Calculated properties

According to HSE06, LiZn2InTe4 (lithium zinc indium telluride) (I-4) has a net magnetic moment μ of 0.0 μ_B/atom.

At the r2SCAN+rVV10 level, MnSb2Se5 (P21/m) shows a cell volume per atom of 26 Å³/atom.

At the r2SCAN+rVV10 level, AgBi3 (P-3m1) shows a cell volume per atom of 31 Å³/atom.

According to r2SCAN+U+rVV10, Mn2Si4O11 (P-1) has a bulk elastic modulus of 67 GPa.

At the r²SCAN level, Ti2VCoZnSi (Pc) shows a ρ of 6.06 g/cm3, an energy above the convex hull of competing phases of 90 meV per atom, an E_coh per atom of 4.60 eV/atom and an electronic density of states at the Fermi level N(E_F) of 0.65 per eV per atom.

According to r²SCAN, Ru7C (ruthenium carbide) (P3m1) has an E_form of 0.1 eV/atom.

According to r2SCAN+rVV10, SnTa2O7 (tin tantalum oxide) (P21/c) (spin-paired calculation) has a cell volume per atom of 12 Å³/atom. In experiments on SnTa2O7 (C2/c), the volume is 11.56 Å³/atom (diffraction).

At the r2SCAN+rVV10 level, PbAuInO5 (lead gold indium oxide) (P4212) shows a cell volume per atom of 12 Å³/atom.

At the r²SCAN level, Mn3Ir4Ge (manganese iridium germanide) (R-3m) shows a ρ of 14.81 g/cm3, an energy above the convex hull of competing phases of 127 meV per atom, an E_coh per atom of 5.57 eV/atom and an electronic density of states at the Fermi level N(E_F) of 0.41 per eV per atom.

At the r2SCAN+U level, beta-Fe2O(PO4) (I41/amd) shows a largest atomic magnetic moment of 3.81 μ_B, a magnetic polarization J of 0.00 T, a magnitude of the spin polarisation P at the Fermi energy of 0.00 % and an energy gain of the FM state over the most stable alternative spin configuration of -52 meV per magnetic atom. When Fe2O(PO4) (Pnma) is measured, the ordered moment is 4.22 μB (for Fe, the larger of two iron sites, at 12.1 K).

At the r²SCAN level, YFeCoB2 (I-4m2) shows a bulk elastic modulus of 148 GPa.

According to r²SCAN, Mn3Zn2Ge5 (manganese zinc germanide) (Cmcm) has a net magnetic moment μ of 0.0 μ_B/atom.

At the r2SCAN+rVV10 level, Fe2Te3 (iron telluride) (C2/m) shows a largest atomic magnetic moment of 3.05 μ_B, a magnetic polarization J of 0.00 T, a magnitude of the spin polarisation P at the Fermi energy of 0.00 % and an energy gain of the FM state over the most stable alternative spin configuration of -76 meV per magnetic atom.

At the r²SCAN level, Fe2GeO5 (C2/c) shows a cell volume per atom of 10 Å³/atom.

According to HSE06, CaLaThB3N6 (P-1) has a computed E_gap of 3.5 eV.

According to r²SCAN, CuNbO4 (Pbcm) has a net magnetic moment μ of 0.0 μ_B/atom.

According to r²SCAN, LaCr2B3 (P-3m1) has a ρ of 5.37 g/cm3 and an E_coh per atom of 5.25 eV/atom.

According to G₀W₀@r2SCAN, half-Heusler TiPtGe (F-43m) (start: r²SCAN) has a minimum direct G0W0 band gap (r2SCAN starting point) of 2.06 eV and a G₀W₀/r²SCAN gap difference E_g(direct) − E_g(fundamental) of 0.86 eV.

According to r2SCAN+rVV10, Zn3O2Te (P1) has a computed E_gap of 0.4 eV.

At the r2SCAN+rVV10 level, CuCo2Se3 (copper cobalt selenide) (R3m) (spin-paired calculation) shows a ρ of 7.21 g/cm3, an E_coh per atom of 3.85 eV/atom and an electronic density of states at the Fermi level N(E_F) of 0.442 per eV per atom.

At the r2SCAN+U+rVV10 level, Mg4Co8Si16O39(OCN)F9 (P1) shows an E_form of -2.7 eV/atom.

According to HSE06, AgSbS2 (P4122) has a computed E_gap of 0.9 eV. Experiment gives AgSbS2 (phase not stated) a band gap of 1.72 eV.

At the r2SCAN+rVV10 level, FeIn2Te4 (iron indium telluride) (Cm) shows a net magnetization μ₀M with unconstrained spin directions of 0.01 T and an energy of the FM state above the lowest magnetic order (collinear or noncollinear) of 134 meV per magnetic atom.

According to r²SCAN, Sr3AuPO2 (Pmm2) has a ρ of 5.93 g/cm3, an energy above the convex hull of competing phases of 235 meV per atom, an E_coh per atom of 4.47 eV/atom and an electronic density of states at the Fermi level N(E_F) of 0.34 per eV per atom.

According to a test of r2SCAN+U's magnetic order (no splitting calculated), V2MoO4 (vanadium molybdenum oxide) (P4122) (remark: not an altermagnet) has a mean AM spin splitting at the HSE06 level of 0.000 eV.

According to r2SCAN+U+rVV10, V2OCl4 (C2/m) has a net magnetic moment μ of 0.0 μ_B/atom.

At the r2SCANh level, Cu3BeO4 (copper beryllium oxide) (P42/mmc) shows an E_form of -1.3 eV/atom.

At the r²SCAN level, intermetallic CaMo2Al20 (Fd-3m) shows a net magnetic moment μ of 0.0 μ_B/atom.

According to r²SCAN, TiNb4S8 (titanium niobium sulfide) (P63/mmc) has a largest atomic magnetic moment of 0.39 μ_B, a magnetic polarization J of 0.01 T, a magnitude of the spin polarisation P at the Fermi energy of 67 % and an energy gain of the FM state over the most stable alternative spin configuration of 15 meV per magnetic atom.

According to r2SCAN+DMFT at 600 K with a fixed double counting, intermetallic Nb2Mn (Cmmm) (double counting: fixed, bands: r2scan, kelvin: 600) has a percentage of magnetic-ion-derived states at the poorer edge of the DMFT gap E_g, reported as 0 if E_g is zero or set by a wide band of 0.00 %.

According to r²SCAN, the (0001) surface plane of MnWN2 (manganese tungsten nitride) (P63/mmc) has a surface energy per unit area of 1.7 J/m2.

According to r2SCAN+U, Fe8Ti3O16 (iron titanium oxide) (P2/m) has a cell volume per atom of 11 Å³/atom.